Calculated properties

* cerium tritelluride (space group Cmcm): optB88-vdW lattice parameter a 4.439 angstrom, unit cell dimension b 25.888 angstrom, c-axis length 4.440 angstrom [measured: b = 26.02 Å (single crystal, X-ray diffraction, on the paper's own axes)]
* spessartine (Mn3Al2Si3O12): rVV10 G (polycrystalline average) 81.7 GPa, polycrystalline Young's modulus E 210 GPa, isotropic Poisson's ratio 0.284, c11 277 GPa, c12 105 GPa, c13 105 GPa [measured: shear modulus = 93.35 GPa (garnet, 298 K, Hill average from single-crystal constants, resonance), Poisson's ratio = 0.274 (garnet, 298 K, Hill average from single-crystal constants, resonance), C11 = 309.5 GPa (spessartite, garnet, single crystal, 298 K, 95 mol% spessartite), C12 = 114 GPa (295 K, Brillouin scattering)]
* quartz-type gallium(III) arsenate: revTPSS computed direct gap Eg^dir 3.57 eV
* cyanospinel potassium mercuricyanide: HSE06+D3 lattice parameter a 12.727 angstrom [measured: a = 12.76 Å (spinel)]
* hcp elemental cadmium: PBE+D3 G (polycrystalline average) 19.6 GPa, polycrystalline Young's modulus E 52.4 GPa, isotropic Poisson's ratio 0.340, c11 100 GPa, c12 47.8 GPa, c13 41.7 GPa [measured: shear modulus = 24.8 GPa (hcp), Young's modulus = 60 GPa (293 K), Poisson's ratio = 0.3 (hexagonal, polycrystal), C11 = 115 GPa (hexagonal, single crystal, 298 K, adiabatic), C12 = 39.8 GPa (hexagonal, single crystal, 293 K, isothermal), C13 = 39.9 GPa (hcp, single crystal, 300 K, adiabatic)]
* chalcopyrite manganese germanium diarsenide: rVV10 atomic volume 24.0 A^3/atom
* NaV2O4 (space group C2/c): r²SCANh lattice parameter a 11.736 angstrom, unit cell dimension b 5.783 angstrom, c-axis length 5.069 angstrom, unit cell parameter beta 108.17 deg
* alpha-anhydrous beryllium sulfate: LAK lattice parameter a 4.465 angstrom, c-axis length 6.914 angstrom [measured: a = 4.493, c = 6.894 Å (tetragonal)]
* thallium bismuth ditelluride (space group R-3m): HSE06, corrected for spin-orbit coupling computed bandgap energy 0.00 eV
* iron(II) metasilicate (space group Pbca): LAK atomic volume 11.2 A^3/atom [measured: volume = 10.94 Å³/atom (diffraction)]
* CdI2-type MgI2 (space group P-3m1): HSE06, corrected for spin-orbit coupling computed bandgap energy 4.23 eV
* Y2Fe14B (space group P4_2/mnm): r²SCAN+D3 atomic volume 13.3 A^3/atom [measured: volume = 13.54 Å³/atom (diffraction)]
* spinel zinc gallium oxide: PBEsol static dielectric constant κ 11.2 [measured: static permittivity = 9.8 (spinel, at 9 GHz, depends on ceramic density)]
* chalcocyanite (cupric sulfate): HSEsol μ_spin(Cu) 0.79 μ_B [measured: ordered moment = 1 μB (powder, for Cu, neutron diffraction)]
* CsCuS6 (space group P-1): AM05 (remark: it relaxed far from the starting structure) lattice parameter a 7.433 angstrom, unit cell dimension b 14.975 angstrom, c-axis length 11.235 angstrom, α 79.28 deg, unit cell parameter beta 83.44 deg, interaxial angle gamma 80.50 deg
* La4InSbS9 (space group P4_12_12): PBE0 atomic volume 25.3 A^3/atom [measured: volume = 24.90 Å³/atom (293 K, diffraction)]
* wulfenite (lead molybdenum oxide), structure from r2SCAN relaxation: HSE06 with spin-orbit coupling computed bandgap energy 3.59 eV
* orthorhombic barium diiodide: HSE06+D3 ΔHf -2.10 eV atom⁻¹ [measured: formation enthalpy = -605.5 kJ/mol, or -2.092 eV/atom (298.15 K, solution calorimetry)]
* Re3B (space group Cmcm): optB88-vdW ΔHf -0.17 eV atom⁻¹
* tetragonal spinel manganomanganic oxide: PBE+D3, under hydrostatic pressure (remark: D3 may have made this false) bulk modulus K 123 GPa [measured: bulk modulus = 132.6 GPa (synchrotron X-ray diffraction to 7.2 GPa)]
* B2 thallium monochloride, r2SCAN+rVV10 optimized structure: HSE06 computed bandgap energy 2.75 eV [measured: band gap = 3.22 eV (indirect)]
* L12 FePd3: r²SCANh ΔHf -0.23 eV atom⁻¹ [measured: formation enthalpy = -63.99 kJ/mol (high-temperature direct synthesis calorimetry)]
* TbPO4 (space group I41/amd): vdW-DF-cx G (polycrystalline average) 61.8 GPa, polycrystalline Young's modulus E 163 GPa, isotropic Poisson's ratio 0.319, c11 283 GPa, c12 30.7 GPa, c13 98.2 GPa
* CsHoZnTe3 (space group Cmcm): PBEsol atomic volume 34.7 A^3/atom [measured: volume = 35.31 Å³/atom (153 K, diffraction)]